At the r2SCAN level, CaAs2 [Pnma] (remark: metallic, and in good metals electrons carry most of the heat) shows a ratio of bulk to shear moduli (K/G) of 1.52, a vl of 4.52 km s⁻¹, a transverse elastic wave velocity vt of 2.68 km s⁻¹, a mean sound velocity vm of 2.96 km s⁻¹, a Debye temperature θD of 310 K and a minimum lattice thermal conductivity of 0.68 W/m·K.
According to r2SCAN, ClMoO4Sm [C2/m] has a ratio of bulk to shear moduli (K/G) of 3.65, a vl of 4.77 km s⁻¹, a transverse elastic wave velocity vt of 2.14 km s⁻¹, a mean sound velocity vm of 2.41 km s⁻¹, a Debye temperature θD of 273 K and a minimum lattice thermal conductivity of 0.73 W/m·K.
At the r2SCAN level, Al2Cu4HfZr [P-6m2] (remark: metallic, and in good metals electrons carry most of the heat) shows a ratio of bulk to shear moduli (K/G) of 1.81, a vl of 5.58 km s⁻¹, a transverse elastic wave velocity vt of 3.15 km s⁻¹, a mean sound velocity vm of 3.51 km s⁻¹, a Debye temperature θD of 422 K and a minimum lattice thermal conductivity of 1.1 W/m·K.
According to r2SCAN, uranyl dichloride [Pnma] has a ratio of bulk to shear moduli (K/G) of 1.63, a vl of 3.10 km s⁻¹, a transverse elastic wave velocity vt of 1.80 km s⁻¹, a mean sound velocity vm of 2.00 km s⁻¹, a Debye temperature θD of 214 K and a minimum lattice thermal conductivity of 0.48 W/m·K.
According to r2SCAN+rVV10, BrI2NbO [C2] has a ratio of bulk to shear moduli (K/G) of 1.57, a vl of 2.54 km s⁻¹, a transverse elastic wave velocity vt of 1.49 km s⁻¹, a mean sound velocity vm of 1.65 km s⁻¹, a Debye temperature θD of 159 K and a minimum lattice thermal conductivity of 0.32 W/m·K.
According to r2SCAN, As4La2Rh4Sr [Pmmm] (remark: metallic, and in good metals electrons carry most of the heat) has a ratio of bulk to shear moduli (K/G) of 2.16, a vl of 4.57 km s⁻¹, a transverse elastic wave velocity vt of 2.45 km s⁻¹, a mean sound velocity vm of 2.73 km s⁻¹, a Debye temperature θD of 297 K and a minimum lattice thermal conductivity of 0.70 W/m·K.
At the r2SCAN level, Ca2Pd2Sc [P4/mbm] (remark: metallic, and in good metals electrons carry most of the heat) shows a ratio of bulk to shear moduli (K/G) of 2.49, a vl of 4.43 km s⁻¹, a transverse elastic wave velocity vt of 2.26 km s⁻¹, a mean sound velocity vm of 2.54 km s⁻¹, a Debye temperature θD of 265 K and a minimum lattice thermal conductivity of 0.61 W/m·K.
At the r2SCAN+U level, F5VY [C2/c] shows a ratio of bulk to shear moduli (K/G) of 2.68, a vl of 6.17 km s⁻¹, a transverse elastic wave velocity vt of 3.08 km s⁻¹, a mean sound velocity vm of 3.45 km s⁻¹, a Debye temperature θD of 416 K and a minimum lattice thermal conductivity of 1.1 W/m·K.
At the r2SCAN+rVV10 level, Al3Cl12Tb [P3112] shows a ratio of bulk to shear moduli (K/G) of 2.79, a vl of 2.31 km s⁻¹, a transverse elastic wave velocity vt of 1.14 km s⁻¹, a mean sound velocity vm of 1.28 km s⁻¹, a Debye temperature θD of 123 K and a minimum lattice thermal conductivity of 0.27 W/m·K.
According to r2SCAN, 6H-Ba3LuO9Ru2 has a ratio of bulk to shear moduli (K/G) of 2.15, a vl of 5.49 km s⁻¹, a transverse elastic wave velocity vt of 2.94 km s⁻¹, a mean sound velocity vm of 3.29 km s⁻¹, a Debye temperature θD of 403 K and a minimum lattice thermal conductivity of 1.1 W/m·K.
At the r2SCAN+U level, B4NiO10Y2 [P21/c] shows a ratio of bulk to shear moduli (K/G) of 1.66, a vl of 8.88 km s⁻¹, a transverse elastic wave velocity vt of 5.13 km s⁻¹, a mean sound velocity vm of 5.70 km s⁻¹, a Debye temperature θD of 815 K and a minimum lattice thermal conductivity of 2.5 W/m·K.
According to r2SCAN, Pd8Pt2Zn [C2/m] (remark: metallic, and in good metals electrons carry most of the heat) has a ratio of bulk to shear moduli (K/G) of 3.59, a vl of 4.47 km s⁻¹, a transverse elastic wave velocity vt of 2.02 km s⁻¹, a mean sound velocity vm of 2.27 km s⁻¹, a Debye temperature θD of 276 K and a minimum lattice thermal conductivity of 0.79 W/m·K.
At the r2SCAN+U level, MgO18Sr6W4 [P1] shows a ratio of bulk to shear moduli (K/G) of 2.27, a vl of 4.75 km s⁻¹, a transverse elastic wave velocity vt of 2.50 km s⁻¹, a mean sound velocity vm of 2.79 km s⁻¹, a Debye temperature θD of 342 K and a minimum lattice thermal conductivity of 0.91 W/m·K.
According to r2SCAN, MgPd6Ti [P4/mmm] (remark: metallic, and in good metals electrons carry most of the heat) has a ratio of bulk to shear moduli (K/G) of 2.68, a vl of 4.99 km s⁻¹, a transverse elastic wave velocity vt of 2.49 km s⁻¹, a mean sound velocity vm of 2.79 km s⁻¹, a Debye temperature θD of 337 K and a minimum lattice thermal conductivity of 0.91 W/m·K.
According to r2SCAN+rVV10, AsTeY [Pnma] has a ratio of bulk to shear moduli (K/G) of 1.49, a vl of 4.59 km s⁻¹, a transverse elastic wave velocity vt of 2.74 km s⁻¹, a mean sound velocity vm of 3.03 km s⁻¹, a Debye temperature θD of 308 K and a minimum lattice thermal conductivity of 0.65 W/m·K.
At the r2SCAN+rVV10 level, Ga2Se2Te [I41md] shows a ratio of bulk to shear moduli (K/G) of 1.41, a vl of 3.31 km s⁻¹, a transverse elastic wave velocity vt of 2.00 km s⁻¹, a mean sound velocity vm of 2.21 km s⁻¹, a Debye temperature θD of 216 K and a minimum lattice thermal conductivity of 0.44 W/m·K.
According to r2SCAN+rVV10, Sr2In2Bi2Sb [C2/m] (remark: metallic, and in good metals electrons carry most of the heat) has a ratio of bulk to shear moduli (K/G) of 2.26, a vl of 2.79 km s⁻¹, a transverse elastic wave velocity vt of 1.47 km s⁻¹, a mean sound velocity vm of 1.64 km s⁻¹, a Debye temperature θD of 152 K and a minimum lattice thermal conductivity of 0.31 W/m·K.
At the r2SCAN+rVV10 level, SnSb [I4mm] (remark: metallic, and in good metals electrons carry most of the heat) shows a ratio of bulk to shear moduli (K/G) of 1.76, a vl of 3.61 km s⁻¹, a transverse elastic wave velocity vt of 2.06 km s⁻¹, a mean sound velocity vm of 2.29 km s⁻¹, a Debye temperature θD of 220 K and a minimum lattice thermal conductivity of 0.45 W/m·K. Experiment gives SnSb (rhombohedral, incommensurately modulated superlattice, R-3m) a Debye temperature of 208 K (calorimetric, specific heat).
At the r2SCAN level, Pd5Te [C2/m] (remark: metallic, and in good metals electrons carry most of the heat) shows a ratio of bulk to shear moduli (K/G) of 6.04, a vl of 4.05 km s⁻¹, a transverse elastic wave velocity vt of 1.49 km s⁻¹, a mean sound velocity vm of 1.69 km s⁻¹, a Debye temperature θD of 200 K and a minimum lattice thermal conductivity of 0.61 W/m·K.
According to r2SCAN, Mg6Sn2Ge [Immm] has a ratio of bulk to shear moduli (K/G) of 1.24, a vl of 5.41 km s⁻¹, a transverse elastic wave velocity vt of 3.38 km s⁻¹, a mean sound velocity vm of 3.72 km s⁻¹, a Debye temperature θD of 382 K and a minimum lattice thermal conductivity of 0.81 W/m·K.
At the r2SCAN+rVV10 level, C16H20Cl2NiO10 [P-1] shows a ratio of bulk to shear moduli (K/G) of 2.35, a vl of 3.76 km s⁻¹, a transverse elastic wave velocity vt of 1.96 km s⁻¹, a mean sound velocity vm of 2.19 km s⁻¹, a Debye temperature θD of 305 K and a minimum lattice thermal conductivity of 0.94 W/m·K.
According to r2SCAN, CoFeMnSb [F-43m] (remark: metallic, and in good metals electrons carry most of the heat) has a ratio of bulk to shear moduli (K/G) of 1.91, a vl of 5.82 km s⁻¹, a transverse elastic wave velocity vt of 3.23 km s⁻¹, a mean sound velocity vm of 3.60 km s⁻¹, a Debye temperature θD of 455 K and a minimum lattice thermal conductivity of 1.2 W/m·K.
At the r2SCAN level, CrPd5Se [P4/mmm] (remark: metallic, and in good metals electrons carry most of the heat) shows a ratio of bulk to shear moduli (K/G) of 3.21, a vl of 4.60 km s⁻¹, a transverse elastic wave velocity vt of 2.16 km s⁻¹, a mean sound velocity vm of 2.43 km s⁻¹, a Debye temperature θD of 288 K and a minimum lattice thermal conductivity of 0.78 W/m·K.
According to r2SCAN+rVV10, CH4Co2O7P2 [C2/c] has a ratio of bulk to shear moduli (K/G) of 2.45, a vl of 6.33 km s⁻¹, a transverse elastic wave velocity vt of 3.25 km s⁻¹, a mean sound velocity vm of 3.64 km s⁻¹, a Debye temperature θD of 500 K and a minimum lattice thermal conductivity of 1.5 W/m·K.
According to r2SCAN+rVV10, C12H11N3 [P21] has a ratio of bulk to shear moduli (K/G) of 2.61, a vl of 3.79 km s⁻¹, a transverse elastic wave velocity vt of 1.91 km s⁻¹, a mean sound velocity vm of 2.14 km s⁻¹, a Debye temperature θD of 303 K and a minimum lattice thermal conductivity of 0.96 W/m·K.
According to r2SCAN, IrZn2 [P4/mmm] (remark: metallic, and in good metals electrons carry most of the heat) has a ratio of bulk to shear moduli (K/G) of 2.36, a vl of 4.56 km s⁻¹, a transverse elastic wave velocity vt of 2.38 km s⁻¹, a mean sound velocity vm of 2.66 km s⁻¹, a Debye temperature θD of 310 K and a minimum lattice thermal conductivity of 0.79 W/m·K.
According to r2SCAN, Mn12Nd [I-4m2] (remark: metallic, and in good metals electrons carry most of the heat) has a ratio of bulk to shear moduli (K/G) of 1.13, a vl of 4.76 km s⁻¹, a transverse elastic wave velocity vt of 3.03 km s⁻¹, a mean sound velocity vm of 3.33 km s⁻¹, a Debye temperature θD of 391 K and a minimum lattice thermal conductivity of 0.93 W/m·K.
At the r2SCAN+rVV10 level, CuLaSeSrTe2 [Cmcm] shows a ratio of bulk to shear moduli (K/G) of 1.84, a vl of 3.66 km s⁻¹, a transverse elastic wave velocity vt of 2.05 km s⁻¹, a mean sound velocity vm of 2.29 km s⁻¹, a Debye temperature θD of 221 K and a minimum lattice thermal conductivity of 0.46 W/m·K.
At the r2SCAN level, La3SrZn4 [P4/mmm] (remark: metallic, and in good metals electrons carry most of the heat) shows a ratio of bulk to shear moduli (K/G) of 1.70, a vl of 3.65 km s⁻¹, a transverse elastic wave velocity vt of 2.10 km s⁻¹, a mean sound velocity vm of 2.33 km s⁻¹, a Debye temperature θD of 231 K and a minimum lattice thermal conductivity of 0.48 W/m·K.
According to r2SCAN, Fe3Ge2Sc [P63/mmc] (remark: metallic, and in good metals electrons carry most of the heat) has a ratio of bulk to shear moduli (K/G) of 1.94, a vl of 5.23 km s⁻¹, a transverse elastic wave velocity vt of 2.89 km s⁻¹, a mean sound velocity vm of 3.22 km s⁻¹, a Debye temperature θD of 391 K and a minimum lattice thermal conductivity of 1.0 W/m·K.
According to r2SCAN, CaRuPF [P4/nmm] (remark: metallic, and in good metals electrons carry most of the heat) has a ratio of bulk to shear moduli (K/G) of 2.00, a vl of 5.72 km s⁻¹, a transverse elastic wave velocity vt of 3.13 km s⁻¹, a mean sound velocity vm of 3.49 km s⁻¹, a Debye temperature θD of 414 K and a minimum lattice thermal conductivity of 1.1 W/m·K.
At the r2SCAN level, HfIrRuSc [F-43m] (remark: metallic, and in good metals electrons carry most of the heat) shows a ratio of bulk to shear moduli (K/G) of 1.98, a vl of 5.05 km s⁻¹, a transverse elastic wave velocity vt of 2.77 km s⁻¹, a mean sound velocity vm of 3.09 km s⁻¹, a Debye temperature θD of 360 K and a minimum lattice thermal conductivity of 0.90 W/m·K.